Calculated properties

Within PET-OMat-S (machine-learned potential), an aluminum-on-platinum substitution in MnFe2Pt2Ni (space group P2/m) (1/16 substitution) is found to have a substitutional energy of -0.5 eV. A chlorine-on-sulfur substitution (site 1 of 4) in CsCr5S8 (space group C2/m) (with 12.5% chlorine) was studied in DFT (r2SCAN) (remark: not the ground state), where its unit-cell edge length a equals 18.30 angstrom, its b-axis lattice constant equals 3.524 angstrom, its c lattice constant equals 8.881 angstrom, its mean dopant-site bond length (CN = 4) equals 2.586 angstrom and its volume change per atom equals 2.254 %. Within DFT (LDA), Au5Ag6Ga(001) (space group Immm) (6.0-Å-thick slab) is found to have a calculated band gap of 0.0 eV. CdBeHg2Te4 (space group I-42m) was studied in DFT (r2SCAN), where its me* equals 0.07 m_0. Within hybrid DFT (HSE06), Sc2IrPt(110) (space group P4/mmm) (4.5-Å-thick slab) is found to have a workfunction of 3.7 eV. Within MACE-MPA-0 (machine-learned potential), an arsenic-on-iron substitution in FeSn2 (space group Fmmm) (1/12 substitution) is found to have a substitutional energy of 0.9 eV. Within SevenNet-l3i5 (machine-learned potential), YLuTa2O8 (space group C2) is found to have a ΔEf of -3.3 eV atom⁻¹. Within DFT (LDA), the (11-20) surface of SrHfP2 (space group R3m) (7.6 Å film) is found to have an electron affinity of 3.2 eV. A neutral niobium vacancy (site 3 of 3) in TiNb5Mo6 (space group Immm) (supercell size: 24 atoms, reference: pure elements) was studied in r2SCAN+SOC (remark: doubtful: it includes the strain energy of another functional's geometry), where its ΔEf equals 4.6 eV. A two-dimensional structure of HfPtSe2Te2 (space group Cm) (N = 2 layers) was studied in BEEF-vdW (remark: doubtful), where its electron affinity equals 5.1 eV. Ga3NPAs (space group Imm2) was studied in PET-OMAD-S+D3(BJ) (machine-learned potential), where its lowest zone-center optical phonon frequency (negative if imaginary) equals 73.02 cm⁻¹. Within DFT-PBEsol, CrPdAs(001) (space group Pnma) (3.8-Å-thick slab) is found to have a mean nearest-neighbor separation of 2.496 angstrom, a slab thickness d between the centres of the outermost atoms of 2.178 angstrom and a min. internuclear distance of 2.481 angstrom. Within DFT-PBEsol, Ti6CoGa2 (space group P-62m) is found to have an electronic density of states near the Fermi level (within about 0.4 eV) of 1.182 states/eV per atom. A manganese-on-aluminum substitution in tetragonal Pt3Al (space group P4/mbm) (1/8 substitution) was studied in r2SCAN+rVV10 (remark: doubtful: it includes the strain energy of another functional's geometry), where its substitutional energy equals 1.1 eV. Within HISS, a two-dimensional structure of ordered Zr0.6Ti0.4S2 (space group C2/m) (layer count 1) is found to have an ionization potential of 7.3 eV. Within sX-LDA, CsAcSSe(11-20) (space group R3m) (6.7-Å-thick slab) is found to have an electron affinity of 2.1 eV. β-cristobalite-type GeO2(110) (space group I-42d) (9.0-Å-thick slab) was studied in DFT-PBEsol, where its calculated band gap equals 2.1 eV. Experimentally, bulk GeO2 (rutile, P42/mnm) has a band gap of 4.68 eV (10 K, optical absorption). Y2Cu6Al(11-20) (space group P-3m1) (10.7-Å-thick slab) was studied in r2SCAN+SOC, where its electronic density of states near the Fermi level (within about 0.2 eV) equals 0.554 states/eV per atom. Mn2CoS5O (space group Cm) was studied in hybrid DFT (HSE06), where its magnetic moment equals 0.6 μB/atom. Within r2SCAN+SOC, YWN3(100) (space group Ama2) (3.7-Å-thick slab) is found to have an ionization potential of 4.4 eV. A neutral O interstitial in Sr2AgGeSi2 (space group Fmmm) (24-atom cell) was studied in DFT-PBEsol (remark: doubtful: the average over energy may be far from the value at the Fermi level itself, and can even change the other way), where its electronic density of states near the Fermi level (within about 0.4 eV) equals 0.267 states/eV per atom. Within DFT-PBEsol, TiNbMo4(100) (space group Cmmm) (8.9-Å-thick slab) is found to have a workfunction of 4.5 eV. The (10-10) surface of Nb2CuAl3 (space group P63/mmc) (8.8 Å film) was studied in r2SCAN+rVV10, where its workfunction equals 4.3 eV. Within DFT (r2SCAN), a copper-on-platinum substitution in PtPd6Au (space group P4/mmm) (1/4 substitution) is found to have a substitutional energy of -0.2 eV. Within DFT-PBEsol, SnCdHg2S4 (space group I-4) (remark: doubtful: the cell and its end members may not have kept one structure) is found to have a ΔE_mix vs. I-42m SnHg3S4 and I-42m SnCd3S4 of 1.195 meV atom⁻¹. Within hybrid DFT (HSE06), Ta3Nb3AsP5 (space group P1) is found to have a calculated E_gap (HOMO-LUMO) of 0.123 eV. Within MACE-MPA-0 (machine-learned potential), Sr2Zn6Ga3 (space group P-62m) is found to have a lowest zone-center optical phonon frequency (negative if imaginary) of 55.83 cm⁻¹. The (100) surface of ZrNi2Si2 (space group P4/nmm) (7.6 Å film) was studied in DFT (r2SCAN), where its mean nearest-neighbor separation equals 2.346 angstrom, its slab thickness d between the centres of the outermost atoms equals 6.095 angstrom and its min. internuclear distance equals 2.210 angstrom. Within DFT (r2SCAN), CdAl4As4Se(11-20) (space group R3m) (4.0-Å-thick slab) is found to have an ionization potential of 5.9 eV. Within DFT-PBEsol, a hafnium-on-yttrium substitution in YIr2Si2 (space group Cmme) (1/6 substitution) is found to have a substitutional energy of 1.1 eV. Within HSE06+D3(BJ), a sheet of VSn2Se6 (space group R-3) (1 layer) (remark: not the ground state; doubtful) is found to have a calculated band gap of 0.0 eV. The neutral hydrogen self-interstitial in RbH4VO2F4 (space group C2/c) (supercell size: 24 atoms, reference: pure elements) was studied in DFT-PBEsol, where its ΔEf equals 1.4 eV.